Computed values

[PBEsol] MgZnO2 (#160), at 4 GPa: theoretical electronic band gap = 1.70 eV; vs experiment: MgZnO2 (alloy, P63mc): band gap = 4.5 eV (film)
[PBEsol+SOC] HfFe5 (F-43m), at 5 GPa: density of states N(E) averaged over approximately EF ± 0.2 eV = 0.798 states/eV per atom, maximum atom-resolved spin moment = 2.825 μB, maximum absolute m_orb over all atomic sites = 0.065 μB
[LDA] ZnO (F-43m), +1.2% uniaxial strain along [001]: lowest optical-branch frequency at the BZ center (negative for an imaginary mode) = 403.3 cm-1
[r²SCAN+D3(BJ)] Ca2SrTi2O7 (I4/mmm): theoretical min. direct gap = 2.670 eV
[HISS] Li2PtGa (#216): density of states N(E) averaged over approximately EF ± 0.2 eV = 0.278 states/eV per atom, ⟨vF⟩ = 10.76 10⁵ m/s
[AM05] NbPdSi (#107): V/N = 14.7 A^3/atom
[PBEsol] CoPtAl2 (#26), on the lattice of CoCuAl2: magnetic moment = 0.04 Bohr magnetons per atom
[PBEsol] RbLiTe (P4/nmm): G_VRH = 11.36 GPa, polycrystalline Young's modulus (Hill) = 28.57 GPa, C11 = 38.70 GPa, C12 = 8.94 GPa, C13 = 13.14 GPa
[r²SCAN+D3(BJ)] InSiS3 (P-31m): average electron effective mass = 0.23 m0
[PBEsol] Ce2FeCo3P4 (#21): V/N = 13.8 A^3/atom
[M06-SX] SnGe3C2 (#156): theoretical electronic band gap = 0.00 eV
[PBEsol] Li5InO4 (#12): K0 = 75 GPa
[LDA] CsAgBr2 (#166): average electron effective mass = 0.28 m0
[AM05] MoCo2 (Immm): theoretical electronic band gap = 0.00 eV
[PBEsol] TiNbGeC (#186): bulk resistivity at room temperature = 21.9 μΩ cm
[LDA] Ti3B4 (#71) (remark: doubtful: it includes the strain energy of another functional's geometry): formation enthalpy = -1.01 eV atom⁻¹
[HSE06] Z-phase NbCrN, -2% uniaxial strain along [001]: density of states N(E) averaged over approximately EF ± 0.2 eV = 0.306 states/eV per atom, E(ε) − E(0) = 7.037 meV/atom, uniaxial stress (tension positive) = -10.68 GPa
[AM05] CuGe2P3 (#44): density of states N(E) averaged over approximately EF ± 0.2 eV = 0.068 states/eV per atom
[B3PW91] Al3PAsSb (P3m1), +1.6% biaxial strain in the (11-20) plane: theoretical electronic band gap = 1.49 eV
[TPSS] half-Heusler MnCoTe: magnetic moment = 1.33 Bohr magnetons per atom
[r2SCAN] Ti2VMoN2 (#44), -3% uniaxial strain along [001], other dimensions held: average nearest-neighbor distance = 1.985 Å, shortest Ti nearest-neighbour distance = 1.999 Å, longest Ti–neighbour distance in the first coordination sphere = 2.122 Å
[MACE-MPA-0 (machine-learned potential)] CsKSeS (#156): K0 = 14 GPa
[SevenNet-0 (machine-learned potential)] AgZnVO4 (#82), +1.6% biaxial strain in the (100) plane, other dimensions held (remark: without LO-TO splitting): highest optical phonon frequency at Γ = 794 cm-1
[r2SCAN] TiWCu (P4/nmm), +2.4% biaxial strain in the (110) plane: bulk resistivity at room temperature = 16.3 μΩ cm